Crystal	Space group	Case	Theory	Remark	Result	measured
cubic PbCdY	F4̄3m, no. 216	-	LDA	-	elastic constant C44 9.35 GPa; Hill-averaged Poisson ratio 0.427; longitudinal wave speed cL in a polycrystal 2.866 km s⁻¹; polycrystalline shear wave velocity 1.024 km s⁻¹; Debye temperature derived from elastic moduli 116.1 K	-
fluorite-type LaH₂	-	at 2.5 GPa	PBEsol	-	e-ph coupling constant 0.197; electron MFP at room temperature 10.87 nm	-
beta-brass (ZnCu)	Pm3̄m, no. 221	-1% biaxial strain in the (111) plane	PBEsol	-	cell parameter a 2.895 Å; density 8.821 g cm⁻³; average nearest-neighbor distance 2.499 Å; shortest Zn–neighbor distance in the first coordination shell 2.499 Å; longest Zn bond length in the first coordination shell 2.533 Å; strain component in the direction normal to (111) 0.546 %	unstrained ZnCu (zhanghengite, Pm-3m): density = 8.32 g/cm³ (calculated from X-ray cell); unstrained ZnCu (β-brass, CsCl type, Pm-3m): a = 2.94 Å (298 K)
rock salt SrSe	Fm3̄m, no. 225	+4.5% shear strain between [001] and [110]	GLLB-SC	-	theoretical minimum direct band gap 4.669 eV	unstrained SrSe (Fm-3m): smallest direct gap = 4.47 eV (single crystal, optical spectra)
cubic ZrN	-	at 8 GPa	PBEsol	-	e-ph coupling constant 0.653; electron MFP at room temperature 6.760 nm	ZrN (Fm-3m) at ambient pressure: electron–phonon coupling constant = 0.6266 (by McMillan's formula)
tetragonal ZrSnSe₄	I4̄, no. 82	-	LDA	-	G_Hill 7.85 GPa; Hill-averaged Young's modulus 20.91 GPa; elastic constant C11 25.28 GPa; elastic constant C12 14.31 GPa; elastic constant C13 19.86 GPa	-
rock salt SrS	-	-	PBE	-	mean atomic volume 28 A^3/atom	volume = 27.26 Å³/atom (diffraction)
PdSiGe	I-4m2	-	PBEsol	-	K0 113 GPa	-
CsCl-type AgLi	Pm3̄m, no. 221	+1% biaxial strain in the (110) plane	PBEsol	without LO-TO splitting	highest phonon wavenumber at q = 0 (without LO–TO splitting) 346 cm^-1	-
LuRu2Sn	Fm-3m	-	PET-OMAD-S (machine-learned potential)	-	K0 162 GPa	-
trigonal Zr₂HfC₃	P3̄m1, no. 164	-	PBEsol	-	density 8.752 g cm⁻³; average nearest-neighbor distance 2.320 Å; cell parameter a 3.287 Å; cell length c 8.049 Å; average Zr-site bond length (6 nearest neighbors) 2.331 Å	-
rhombohedral Sc₂Ni₃S₂	R3̄m, no. 166	-	LDA	-	mean atomic volume 14 A^3/atom	-
trigonal Zn₂HgS₃	P3m1, no. 156	-	LDA	-	effective mass of electrons 0.09 m₀	-
rhombohedral ordered Mg₀.₅Zn₀.₅O	R3̄m, no. 166	+1.5% biaxial strain in the (0001) plane	PBEsol	-	K0 158 GPa	-
cubic AlCu₂Ru	F4̄3m, no. 216	-	MACE-MPA-0 (machine-learned potential)	-	K0 180 GPa	-
NaMgAs	P4/nmm	-	revTPSS	-	theoretical band gap 1.2 eV	-